## Sc2S3 [Fddd]
r2SCAN meta-GGA results
ΔHf: -2.20 eV atom⁻¹
expt.: formation enthalpy = -1171.5 kJ/mol (298 K)

## PbMg3Be8Te12 [P1, triclinic]
HSEsol results
ΔHf: -0.54 eV atom⁻¹

## NH4TlGe2Cl6 [P2_1, monoclinic]
r²SCAN+rVV10 results
ΔHf: -0.90 eV atom⁻¹

## LiAlSi3O8 [P-1, triclinic]
r2SCAN meta-GGA results
ΔHf: -3.01 eV atom⁻¹

## ZrAs3 [Pnma, orthorhombic]
r²SCAN+D4 results
ΔHf: -0.69 eV atom⁻¹

## KCo4Ga5 [P4/nmm, tetragonal]
r²SCAN+rVV10 results
ΔHf: -0.11 eV atom⁻¹

## YCo [Pnma, orthorhombic]
r2SCAN meta-GGA results
ΔHf: -0.09 eV atom⁻¹

## RbKU2O6 [Fm-3m, cubic]
r2SCAN meta-GGA results
ΔHf: -3.19 eV atom⁻¹

## Sr9Y2Bi2Se9 [C2/m], no spin
r2SCAN meta-GGA results
ΔHf: -2.09 eV atom⁻¹

## Cs2MgSnSe2S2 [P2_12_12, orthorhombic]
DFT (PBEsol) results
ΔHf: -1.01 eV atom⁻¹

## KTaSi2O7 [P4/mbm, tetragonal]
r2SCAN meta-GGA results
ΔHf: -3.01 eV atom⁻¹

## AlB2-type hafnium diboride [P6/mmm, hexagonal]
r2SCAN meta-GGA results
ΔHf: -1.09 eV atom⁻¹
expt.: formation enthalpy = -336.1 kJ/mol, or -1.161 eV/atom

## AgPtO3 [Cmmm, orthorhombic]
r2SCAN meta-GGA results
ΔHf: -0.47 eV atom⁻¹

## Co6NbTe3 [P6_3/m, hexagonal]
r2SCAN meta-GGA results
ΔHf: 0.05 eV atom⁻¹

## ScCo2 [Fd-3m, cubic]
r2SCAN meta-GGA results
ΔHf: -0.28 eV atom⁻¹
expt.: formation enthalpy = -0.337 eV per atom (give or take 0.022, by direct synthesis calorimetry)

## Be2InPN4 [I-42m, tetragonal]
r²SCAN+rVV10 results
ΔHf: -0.89 eV atom⁻¹

## ScPdSn [F-43m, cubic]
r2SCAN meta-GGA results
ΔHf: -0.87 eV atom⁻¹

## Ti(CN2)2 [Pn-3m, cubic]
r2SCAN meta-GGA results
ΔHf: -0.35 eV atom⁻¹

## AgF [P63/mmc]
r2SCAN meta-GGA results
ΔHf: -1.16 eV atom⁻¹
expt.: AgF (rock salt (B1), Fm-3m): formation enthalpy = -204.6 kJ/mol (298.15 K)

## yttrium orthoaluminate perovskite
HSE06 hybrid DFT results
ΔHf: -3.47 eV atom⁻¹
expt.: formation enthalpy = -1813.4 kJ/mol, or -3.7589 eV/atom (perovskite, 298 K)

## LaYbYHfSe6 [R3, rhombohedral]
r2SCAN meta-GGA results
ΔHf: -1.98 eV atom⁻¹

## In2HfSe3 [C2/m]
r²SCAN+rVV10 results
ΔHf: -0.90 eV atom⁻¹

## Ba2AgAs [R-3m]
r²SCAN+rVV10 results
ΔHf: -0.80 eV atom⁻¹

## Na3In2P3 [Cmc2_1, orthorhombic]
r²SCAN+rVV10 results
ΔHf: -0.48 eV atom⁻¹